Q: What does r²SCAN give for Cs2MgZnF6 (R-3m)?
A: The formation energy from the elements is -3.1 eV/atom.

Q: What does r²SCAN give for orthorhombic HfNi10Sc (#47)?
A: The ħω_p is 4.07 eV, the square root of the mean-square Fermi velocity is 3.41 ×10⁵ m/s, the ρ·λ is 11.4 ×10⁻¹⁶ Ω m², the minimum unscreened plasma frequency is 3.77 eV, the plasma frequency along the direction where it is highest is 4.43 eV and the best-axis ρλ is 9.60 ×10⁻¹⁶ Ω m².

Task: estimate the r²SCAN result for monoclinic CaCu2O8V2 (#14).
Answer: net magnetic moment μ 0.0 μ_B/atom

Task: estimate the r²SCAN result for SrPtGe2Si (I4mm).
Answer: ħω_p 5.02 eV, square root of the mean-square Fermi velocity 7.92 ×10⁵ m/s, ρ·λ 16.3 ×10⁻¹⁶ Ω m², minimum unscreened plasma frequency 4.53 eV, plasma frequency along the direction where it is highest 5.25 eV and best-axis ρλ 15.5 ×10⁻¹⁶ Ω m²

Q: What does r²SCAN give for hexagonal FSeY (#194)?
A: The atomic volume is 21 A^3/atom.
Experimentally, FSeY (Pnma) has a volume of 21.28 Å³/atom (diffraction).

Task: estimate the r²SCAN result for Sr2MgRh2 (P4/mbm).
Answer: ħω_p 2.15 eV, square root of the mean-square Fermi velocity 3.86 ×10⁵ m/s, ρ·λ 46.5 ×10⁻¹⁶ Ω m², minimum unscreened plasma frequency 1.73 eV, plasma frequency along the direction where it is highest 2.33 eV and best-axis ρλ 41.0 ×10⁻¹⁶ Ω m²

Task: estimate the r2SCAN+rVV10 result for tetragonal AlGaMgTe4 (#82).
Answer: 11 component of the elastic stiffness tensor in Voigt notation 45.3 GPa, 12 component of the elastic stiffness tensor in Voigt notation 19.4 GPa, 13 component of the elastic stiffness tensor in Voigt notation 27.8 GPa, 33 component of the elastic stiffness tensor in Voigt notation 47.8 GPa, 44 component of the elastic stiffness tensor in Voigt notation 26.0 GPa and 66 component of the elastic stiffness tensor in Voigt notation 20.4 GPa

Task: estimate the HSE result for sabinaite (C4Na4O16TiZr2).
Answer: calculated Eg (direct) 5.13 eV and calculated band gap including spin-orbit coupling 5.02 eV

Q: What does r2SCAN+U+rVV10 give for monoclinic Cl8HgMn2Pb (#10)?
A: The conduction-band effective mass is 1.10 mₑ.

Q: What does r2SCAN+rVV10 give for BaHfAs2 (P63/mmc)?
A: The formation energy from the elements is -1.3 eV/atom.

Q: What does r²SCAN give for cubic MoVW2 (#225)?
A: The mean V Bader volume is 10.1 Å^3, the mean W Bader volume is 17.6 Å^3 and the mean Mo Bader volume is 15.2 Å^3.

Task: estimate the r2SCAN+rVV10 result for orthorhombic CrH2C4PO4 (#64).
Answer: calculated Eg (direct) 2.23 eV

Task: estimate the r²SCAN result for η-CMn3Mo3.
Answer: average partial charge on molybdenum by Bader partitioning 0.53 e, average partial charge on manganese by Bader partitioning 0.01 e and average partial charge on carbon by Bader partitioning -1.62 e

Q: What does r2SCAN+rVV10 give for monoclinic Ba3NiSr (#9)?
A: The d ln μ/d ln V of the magnetic moment μ is 0.61 and the bulk modulus B is 11.2 GPa.

Q: What does r2SCAN+U shifted to the HSE06 gap give for monoclinic B2MnO6Sr2 (#12)?
A: The refractive index (589 nm, 13° from c) is 1.74, the nb(589 nm) is 1.79 and the 589 nm refractive index along an indicatrix axis inclined at 16° to a is 1.81.

Q: What does r²SCAN give for rhombohedral CoGa4Rh2 (#166)?
A: The d ln μ/d ln V of the magnetic moment μ is 2.92 and the bulk modulus B is 156 GPa.